NaCuTe (P4/nmm): theory against experiment

Volume. Calculations give 22.53 Å³/atom with r²SCAN, 22.07 Å³/atom with r²SCAN+rVV10, 23.12 Å³/atom with PBE, 23.15 Å³/atom with PBE+SOC, 22.55 Å³/atom with r²SCANh, 20.86 Å³/atom with HSE06+D3, 22.93 Å³/atom with PET-OMat-S (machine-learned potential), 20.95 Å³/atom with LDA, 22.97 Å³/atom with HSE06, 22.08 Å³/atom with PET-OMAD-S (machine-learned potential) and 22.03 Å³/atom with PBEsol. In the lab it is 22.73 Å³/atom (diffraction).

Lattice constant a. Calculations give 4.409 Å with PBE and 4.324 Å with PBEsol. Measurements give 4.38 Å (diffraction).

Lattice constant c. Calculations give 7.07 Å with PBEsol and 7.149 Å with PBE. In the lab it is 7.11 Å (diffraction).